Ga₂AlN₃ in I4̄m2, +0.8% [110] uniaxial strain by PET-OMAD-S (machine-learned potential) → atomic volume 11 Å3/atom
Ag₂CuSn in P4/mmm by HSE06 → formation energy from the elements 0.0 eV/atom
WO₃ in P4̄2₁m by PBEsol (remark: doubtful) → calculated bandgap 1.2 eV [lab value: WO3 (P21/c): band gap 2.8 eV (approximate)]
zinc-blende ZnO, -2.4% [001] uniaxial strain by PBEsol0 → calculated minimum direct band gap 3.020 eV, E_strained − E_unstrained 1.216 meV/atom, uniaxial stress (tension positive) -1.337 GPa [lab value: unstrained ZnO (zinc blende, F-43m): band gap 3.27 eV]
ordered Ga₀.₅Al₁.₅BAs₃ in P3m1 by PET-OMAD-S (machine-learned potential) → elastic tensor component C44 38.85 GPa, Voigt-Reuss-Hill Poisson ratio ν_VRH 0.267, calculated Vickers hardness (empirical relation) 6.655 GPa, polycrystalline longitudinal sound velocity 5.629 km s⁻¹, isotropic aggregate VS 3.173 km s⁻¹, Debye temperature from elastic wave velocities 389.4 K
L12 Ni₃Sn, ε_biax = +3% in the (001) plane by HSE06 → atomic volume 13 Å3/atom [lab value: unstrained Ni3Sn (Pm-3m): volume 13.03 Å³/atom (diffraction)]
Ca₂V₂O₇ in P1̄, ε_biax = +2% in the (001) plane by r2SCAN → longest O bond length in the first coordination shell 1.862 Å, perpendicular strain ε⊥ along the (001) normal -1.370 %
Ti₄CuAl₃ in P4/mmm by PBEsol → elastic tensor component C33 184.0 GPa, elastic tensor component C44 113.2 GPa, Voigt-Reuss-Hill Poisson ratio ν_VRH 0.261, polycrystalline longitudinal sound velocity 6.941 km s⁻¹, isotropic aggregate VS 3.950 km s⁻¹, Debye temperature from elastic wave velocities 527.3 K
CsIF6 in R-3 by HLE16 → average ε∞ 2.096, n_avg (long-wavelength limit, mean over directions) 1.448, refractive index difference ne − no 0.020
BaCa₈AsP₅ in P1 by r2SCAN → bulk modulus 42 GPa
ZnSiPSb in Cc, ε_biax = +0.75% in the (001) plane by r2SCAN → atomic volume 23 Å3/atom
VFe₄AlSi₂ in R3̄m by PET-OMat-S (machine-learned potential) (remark: without LO-TO splitting) → top zone-centre optical mode 376 cm^-1
monoclinic Ag₂CO₃, ε_biax = -1.5% in the (010) plane by PET-OMat-S+D3(BJ) (machine-learned potential) → E_strained − E_unstrained 1.706 meV/atom, ⟨σ∥⟩ (tension positive) -1.459 GPa
LaBiGa2O6 in Imm2 by PBEsol → atomic volume 12 Å3/atom
AsCl2Br in P1, at 6 GPa by PET-OMat-S+D3(BJ) (machine-learned potential) (remark: without LO-TO splitting) → top zone-centre optical mode 337 cm^-1
LiBeAs in P6̄m2 by PBEsol → lowest zone-center optical phonon frequency (negative if imaginary) -261.4 cm^-1
NaBa2AgBr6 in R3, at 1 GPa by r2SCAN → (V − V0)/V0 -6.120 %
Li₂YLuS₄ in I4̄m2 by r2SCAN → low-frequency dielectric constant 21
SnWMoS₆ in Cm, +2% axial strain along [010] at fixed cross-section by SCAN+rVV10 → E_strained − E_unstrained 4.677 meV/atom, uniaxial stress (tension positive) 3.804 GPa
Ni₂SnIn in P4/mmm by OFR2 → formation energy from the elements -0.1 eV/atom
ScGaAlN₃ in P3m1, ε_biax = -1.5% in the (0001) plane by PBEsol → atomic volume 9 Å3/atom
Sn₂Ge₅C in Cmm2, +1.6% biaxial strain in (100), no Poisson relaxation by PBEsol (remark: without LO-TO splitting) → top zone-centre optical mode 463 cm^-1
BiAsO4 in Pbcn by PBEsol → lowest zone-center optical phonon frequency (negative if imaginary) 46.02 cm^-1, average ε∞ 5.381, n_avg (long-wavelength limit, mean over directions) 2.320 [lab value: BiAsO4 (β, I41/a): refractive index 2.2 (at 589 nm, only one index listed)]
ScZn₃InO₆ in R3m, pressure: 8 GPa by r²SCAN+rVV10 → atomic volume 12 Å3/atom